{"formula": "Pb2CdSSe2", "sg": "No. 164", "xc": "HSE06 hybrid DFT", "cell volume per atom [A^3/atom]": 26}
{"formula": "In2AlGaP2Sb2", "sg": "Cm", "case": "-2.4% biaxial strain in the (010) plane", "xc": "PET-MAD-S 1.6 (machine-learned potential)", "cell volume per atom [A^3/atom]": 26}
{"formula": "MgZnO2", "sg": "P4/nmm", "case": "-2% biaxial strain in the (001) plane", "xc": "rigid-ion Morse (force field)", "cell volume per atom [A^3/atom]": 9}
{"formula": "rock-salt ScN", "case": "+3% isotropic strain within the (110) plane", "xc": "OFR2", "cell volume per atom [A^3/atom]": 12, "measured": "unstrained ScN (Fm-3m): volume = 10.94 Å³/atom (diffraction)"}